trigonal MgCdSe₂ (P3m1) / HSEsol / V/N 26.9 Å3/atom
rhombohedral Fe₉Si₃O₁₆ (R3m) / r2SCAN+U / V/N 10.2 Å3/atom
Mg4Se3 (P-43m) / r²SCAN / V/N 26.7 Å3/atom
BaRh2BiSb (I4mm) / r²SCAN / V/N 25.7 Å3/atom
cubic Cs₃LaCl₆ (Fm3̄m) / r²SCAN / V/N 43.8 Å3/atom
tetragonal Ca₂MgSe₃ (I4/mmm) / HSEsol / V/N 23.8 Å3/atom
orthorhombic CdZnCl₄ (Cmcm) / r2SCAN+rVV10 / V/N 23.9 Å3/atom
monoclinic Pb₂MnReO₆ (P2/c) / r2SCAN+U / V/N 13.2 Å3/atom
tetragonal Fe₂RuIrAl (I4mm) / r²SCAN / V/N 13.0 Å3/atom
rhombohedral CaCo₄O₅ (R3̄m) / r2SCAN+U / V/N 10.4 Å3/atom
rhombohedral ErAlN₂ (R3̄m) / r²SCAN / V/N 11.1 Å3/atom
Ac2NiPdO6 (R-3) / PBE+U / V/N 13.2 Å3/atom
rhombohedral AgPdO₃ (R3̄) / PBEsol / V/N 11.9 Å3/atom
Bi2Fe2Al2O9 (Pbam) / r2SCAN+U / V/N 13.0 Å3/atom
orthorhombic antimony selenide (Pnma) / r2SCAN+rVV10 / V/N 27.8 Å3/atom [experiment: volume = 26.92 Å³/atom (diffraction)]
Fe4O(BO3)3 (P1) / r2SCAN+U / V/N 11.6 Å3/atom
hexagonal Au₃In (P6₃/mmc) / r²SCAN / V/N 18.4 Å3/atom [experiment: Au3In (Pmmn): volume = 17.98 Å³/atom (diffraction)]
rhombohedral K₂Fe₄UO₁₀ (R3) / r2SCAN+U / V/N 12.9 Å3/atom
cubic Lu₂HgTe₄ (Fd3̄m) / r2SCAN+rVV10 / V/N 33.7 Å3/atom
tetragonal RhPtAg₂Cd₄ (P4/mmm) / r2SCAN+rVV10 / V/N 17.4 Å3/atom
cubic strontium selenite (P2₁3) / PBE / V/N 17.4 Å3/atom [experiment: SrSeO3 (P21/m): volume = 15.29 Å³/atom (295 K, diffraction)]
trigonal strontium iodate (P3̄c1) / r2SCAN+rVV10 / V/N 17.1 Å3/atom [experiment: Sr(IO3)2 (P-1): volume = 16.06 Å³/atom (296 K, diffraction)]
tetragonal CsAl(OH)₄ (P4/n) / PBE / V/N 13.6 Å3/atom
tetragonal MgCd₂ZnPo₄ (I4̄2m) / r2SCAN+rVV10 / V/N 35.6 Å3/atom